r2SCAN predicts that CoIrSi2 (Pmc2_1) has a density of states within about 0.2 eV of the Fermi level of 0.237 states/eV per atom. PBEsol predicts that AgAlK4Sn2 (C2/m) has a mean distance from the K site to its 15 nearest neighbours of 3.913 Å. LDA gives GeS4Sb2 (R3m) (+1.5% [11-20] uniaxial strain) a volume of 21.8 Å³/atom. PET-MAD-S 1.6 (machine-learned potential) predicts that monoclinic ZrO2 (P21/c) (-1.6% biaxial strain in the (100) plane) has an energy relative to the unstrained cell of 7.023 meV/atom and a mean in-plane stress, positive in tension of -5.913 GPa. PBEsol gives Fe2MnPd4Pt5 (Pmm2) (under uniaxial strain of +2% in the [010] direction, other dimensions fixed) a density of states within about 0.4 eV of the Fermi level of 0.943 states/eV per atom, a spin polarisation near the Fermi level of -22.70 %, a largest spin moment on one atom of 3.754 μB, an energy relative to the unstrained cell of 4.959 meV/atom and a uniaxial stress, positive in tension of 5.786 GPa. rSCAN gives iron distannide (Fmmm) a net moment of 0.00 μB/atom. PBE predicts that AlAsGa2P2 (P3m1) ((0001) plane strained biaxially by -3.6%) has a hole mass (harmonic mean over directions) of 0.232 m_e, an energy relative to the unstrained cell of 32.25 meV/atom and a mean in-plane stress, positive in tension of -6.972 GPa. CHGNet 0.3.0+D3(BJ) (machine-learned potential) predicts that zinc-blende SiGe (F-43m) (at 2 GPa) (remark: without LO-TO splitting) has a top optical phonon of 304 cm-1. In the lab, Si0.5Ge0.5 (diamond-type random alloy, Fd-3m) shows a highest zone-centre phonon of 490 cm⁻¹ (film, 300 K, Raman scattering). r2SCAN0 predicts that Li2NbO6V (Amm2) has a theoretical band gap of 4.87 eV. PBEsol predicts that C2TiVW (R3m) ((0001) plane strained biaxially by +2.4%) has a theoretical band gap of 0.00 eV. r2SCAN+rVV10 gives WMoSe4 (P-6m2) a volume of 20.7 Å³/atom. r2SCAN gives ScAlN2 (R-3m) an energy relative to the Cm order of -29.29 meV/atom. PBE predicts that BrClTi (P4/nmm) has a lowest optical phonon at the zone centre (negative if imaginary) of -27.94 cm⁻¹. PBE predicts that ordered Ge0.5Si0.5O2 (I-4) has an energy of formation of -2.20 eV/atom. PBEsol gives Ca2N2Zn (I4/mmm) ((001) plane strained biaxially by +0.8%) a volume of 15.9 Å³/atom. Experimentally, unstrained Ca2N2Zn (I4/mmm) has a volume of 16.26 Å³/atom (diffraction). LDA predicts that AlCuSb4Te8 (C2/m) (+1% [010] uniaxial strain) has an energy relative to the unstrained cell of 0.451 meV/atom and a uniaxial stress, positive in tension of 0.471 GPa. PBEsol predicts that ordered Cd0.5Zn0.5SiS3 (R3) (shear strain of +1.12% between the [11-20] and [1-100] directions) has a mean distance to the nearest neighbour of 2.278 Å, a shortest distance from Cd to its first shell of neighbours of 2.534 Å and a longest distance from Cd to its first shell of neighbours of 2.537 Å. PBE predicts that Fe3RhCo2 (Pmma) (+0.8% uniaxial strain along [001]) has a net moment of 2.19 μB/atom. Stillinger-Weber (force field) gives ordered Cd0.5Zn0.5S (R3m) (-2.4% [0001] uniaxial strain) a volume of 21.9 Å³/atom. PBEsol predicts that a free-standing 2D crystal of MoNb2ReS7Se (+3% equibiaxial in-plane strain) has a density of states within about 0.2 eV of the Fermi level of 0.233 states/eV per atom, an energy relative to the unstrained cell of 24.31 meV/atom and a mean in-plane stress, positive in tension of 4.166 N/m. mBJ predicts that ordered Sr0.5Ca0.5SnO3 (P4/mmm) has a theoretical smallest direct gap of 3.913 eV. GW (G0W0@LDA) gives zinc-blende aluminum arsenide ((001) plane strained biaxially by -3%) a theoretical band gap of 1.70 eV. Experiment gives unstrained AlAs (F-43m) a band gap of 2.17 eV (298 K). PET-OMAD-S (machine-learned potential) gives HfSi6C4Ge3 (R3m) a volume of 14.2 Å³/atom. PET-OMat-S+D3(BJ) (machine-learned potential) predicts that AsMgNa (P4/nmm) (under uniaxial strain of -1.5% in the [100] direction, other dimensions fixed) has an energy relative to the unstrained cell of 1.268 meV/atom and a uniaxial stress, positive in tension of -1.244 GPa. PW91 predicts that BiLi2NbO6 (R3) has a mean electron mass of 0.65 m_e. mBJ gives LaNaO6Sn2 (I-42m) a mean electron mass of 0.41 m_e. PBEsol predicts that ordered Sc0.5In0.5N (P4/mmm) has a mean electron mass of 0.11 m_e. PBEsol predicts that C2ClSc3 (P-3m1) has an elastic constant C33 of 184.9 GPa, an elastic constant C44 of 53.92 GPa, a Poisson's ratio (Hill average) of 0.227, a longitudinal speed of sound in a polycrystal of 7.494 km/s, a transverse speed of sound in a polycrystal of 4.455 km/s and an elastic Debye temperature of 600.8 K. PBE gives BGaSb2 (P-4m2) (external pressure of 4 GPa) a lattice constant a of 3.938 Å, a lattice constant c of 5.774 Å, a density of 6.009 g/cm³, a mean distance to the nearest neighbour of 2.386 Å and a mean distance from the B site to its 4 nearest neighbours of 2.325 Å. PBEsol gives ordered In0.6Al0.2Ga0.2As (Cm) (-0.5% [010] uniaxial strain) an energy relative to the unstrained cell of 0.170 meV/atom and a uniaxial stress, positive in tension of -0.425 GPa. PBEsol gives ordered CsPbBr1.5I1.5 (Cmmm) (remark: without LO-TO splitting) a top optical phonon of 131 cm-1. PBEsol gives CoCuAl (I4mm) a bulk modulus of 174 GPa.